Computed values

O6 Pb2 Ru1 Sn1 (P4/mmm) | PW91 | magnetic moment per atom: 0.13 Bohr magnetons per atom
Cr3 Rh2 Sn2 (P63/mmc) | GGA-PBE | average volume per atom: 17.3 Å^3/atom
Nb1 O6 Pb2 Sc1 (Pmm2), +1.6% [010] uniaxial strain | DFT-LDA | mh* (harmonic average over directions): 0.494 m0 | strain energy Es: 2.314 meV atom⁻¹ | tension-positive uniaxial stress: 3.422 GPa
sphalerite (zinc sulfide) | GGA-PBE | mh* (harmonic average over directions): 0.365 m0; vs observed: hole mass 0.59 m_e (zincblende, 300 K)
Mg4GeSiO8 (P3m1) | RPBE (remark: doubtful: it includes the strain energy of another functional's geometry) | formation energy: -2.31 eV atom⁻¹
Al7 Si1 (P4/mmm) | optB86b-vdW | formation energy: 0.05 eV atom⁻¹
MoSSe (P-6m2) | rVV10 | formation energy: -0.77 eV atom⁻¹
Hf1 N3 Si1 Zr1 (P3m1) | DFT-LDA | formation energy: -1.50 eV atom⁻¹
Mn1 Rh1 (Pm-3m) | MS2 | average DOS within approximately ±0.2 eV of the Fermi level: 0.692 states/eV per atom | ⟨vF⟩: 4.439 10⁵ m/s | DOS spin polarization near EF: 77.77 % | maximum atom-resolved spin moment: 3.521 μ_B; vs observed: Mn1 Rh1 (tetragonal CuAu (L1_0) type, P4/mmm): ordered moment 2.3 μB (for Mn, 77 K, neutron diffraction)
B2 RuAl (Pm-3m), on the lattice of RuSi | r²SCAN | K0: 298 GPa; vs observed: unstrained RuAl (Pm-3m): bulk modulus 208 GPa (polycrystal, experimental column of Table 8)
LaYSc2O6 (P4/mmm) | RPBE (remark: doubtful) | mh* (harmonic average over directions): 0.728 m0
Ba (P63/mmc) | revTPSS | average volume per atom: 62.5 Å^3/atom; vs observed: Ba (Im-3m): volume 63.44 Å³/atom (300 K, diffraction)
potassium tetrafluorocuprate(II) (K2CuF4) (C2/m) | optB88-vdW | magnetic moment per atom: 0.14 Bohr magnetons per atom
C1 Eu1 O1 Si1 (P3m1) | SevenNet-l3i5 (machine-learned potential) | average volume per atom: 16.4 Å^3/atom
ordered AlP0.75As0.25 (I-42m), -0.5% isotropic strain within the (001) plane | GGA-PBEsol | electron effective mass m*: 0.30 m0
PbGe7 (P3m1) | GGA-PBE | average DOS within approximately ±0.2 eV of the Fermi level: 0.141 states/eV per atom
AgCl (P63/mmc) | r²SCAN | average volume per atom: 25.3 Å^3/atom; vs observed: AgCl (Fm-3m): volume 21.33 Å³/atom (diffraction)
TaTi2N3 (P-6m2) | MACE-MPA-0 (machine-learned potential) | formation energy: -1.34 eV atom⁻¹
cubic perovskite strontium zirconate, 4.5 GPa | rVV10 | K0: 175 GPa; vs observed: SrZrO3 (Pnma) at ambient pressure: bulk modulus 157 GPa (powder, quoted from McKnight et al. and Knight and Bull)
Ge4 Pd1 Pt3 (Pm), +0.75% isotropic strain within the (010) plane | GGA-PBE | largest Ge–ligand distance in the first coordination shell: 2.709 angstrom | strain along the (010) plane normal: -0.905 %
LiCaPb2 (F-43m) | GGA-PBEsol | average volume per atom: 27.5 Å^3/atom
O2 Pb1 Se1 Ti1 (P4/mmm) | GGA-PBE | formation energy: -1.60 eV atom⁻¹
CoRuGeSi (P4mm) | GGA-PBE | formation energy: -0.19 eV atom⁻¹
Al1 Co2 Ir1 Ti2 (Amm2) | vdW-DF-cx | average volume per atom: 13.3 Å^3/atom
Ge2 Pt6 Si1 (P-6), -1.6% isotropic strain within the (11-20) plane | MACE-MPA-0 (machine-learned potential) | average volume per atom: 15.4 Å^3/atom
CdI2-type tin diselenide | PBE+D3(BJ) (remark: doubtful) | mean electronic dielectric constant ε∞: 13.20 | long-wavelength index of refraction (isotropic average): 3.633; vs observed: electronic permittivity 9.4 (along c), refractive index 3.26 (in the basal plane)
arsenic pentafluoride (AsF5) (I4/m), +1% biaxial strain parallel to (001), zero out-of-plane strain | DFT-LDA | calculated minimum vertical band gap: 4.124 eV
Mo1 S2 Se2 W1, freestanding sheet | SCAN | ionization potential (IP): 5.70 eV
B20 osmium monosilicide | PET-OMat-S (machine-learned potential) | K0: 206 GPa
C2 N2 Nb1 W3 (Pmm2) | r²SCAN | average DOS within approximately ±0.2 eV of the Fermi level: 0.196 states/eV per atom
molybdenum disulfide (MoS2), freestanding sheet | revPBE | conduction band minimum below the vacuum level: 4.20 eV
Ga2 In1 O6 Sc1 (P-3m1) | r²SCAN | Debye temperature (elastic): 575.2 K